Task: estimate the r²SCAN result for the titanium niobium carbide Ti₃Nb₃C₄ (P3m1).
Answer: enthalpy of formation -0.68 eV/atom

Task: estimate the HSE result for intermetallic V₄Mn (I4/m).
Answer: bulk modulus B0 230 GPa

Q: What does SevenNet-0 (machine-learned potential) give for the sodium scandium bismuth oxide NaScBi₂O₆ (R3)?
A: The enthalpy of formation is -1.79 eV/atom.

Task: estimate the MACE-MPA-0 (machine-learned potential) result for the scandium indium aluminum nitride ScInAl₂N₄ (Cmmm) (at 6 GPa).
Answer: mean atomic volume 10.3 Å³/atom

Task: estimate the HSE result for a 2D form of ordered SnSe₀.₅Te₀.₅.
Answer: calculated bandgap 0.87 eV

Task: estimate the GGA-PBEsol result for Ga₅AlP₂As₄ (Pmm2) (remark: without LO-TO splitting).
Answer: highest optical phonon frequency at Γ 390 cm^-1

Q: What does rVV10 give for C₁₂H₈Br₂AuN₄ (P1̄) (at 2.5 GPa) (remark: doubtful: the average over energy may be far from the value at the Fermi level itself, and can even change the other way)?
A: The electronic DOS in a window of about ±0.4 eV centered on the Fermi energy is 0.104 states/eV per atom.

Q: What does GGA-PBEsol give for Sr4PBiS (I4mm)?
A: The calculated minimum direct energy gap is 0.469 eV.

Q: What does r2SCAN+D3(BJ) give for C₁₀H₁₂P₂O₄ (P1̄)?
A: The mean atomic volume is 10.5 Å³/atom.

Task: estimate the BEEF-vdW result for chromium nitride (I4/mmm).
Answer: bulk modulus B0 240 GPa
Measurements on CrN (Pnma) find a bulk modulus of 262 GPa (powder, 295 K, synchrotron XRD in a diamond-anvil cell).

Q: What does GGA-PBEsol give for ordered Mg₀.₈Zn₀.₂S (R3̄m)?
A: The shear sound speed (polycrystalline) is 4.056 km/s and the θD from elastic constants is 520.3 K.

Q: What does TM give for Mo₂GaC MAX phase?
A: The mean atomic volume is 13.1 Å³/atom.

Task: estimate the MEAM (force field) result for Nb8Fe (Fmmm).
Answer: bulk modulus B0 173 GPa

Q: What does DFT-LDA give for tetragonal CsAuBr3 perovskite (I4/mmm) (-2.4% biaxial strain in the (001) plane)?
A: The me* is 0.12 m₀.

Task: estimate the HSE result for a 2D form of ordered W₀.₅Mo₀.₅O₃ (biaxially strained in plane by -0.8%) (remark: doubtful).
Answer: CBM depth below vacuum 6.63 eV

Task: estimate the PBEsol+DMFT result for the molybdenum ruthenium iridium oxide MoRuIrO₆ (P3̄m1).
Answer: max. long-lived d moment (PM state) 1.846 μ_B and largest instantaneous d-shell magnetic moment 2.176 μ_B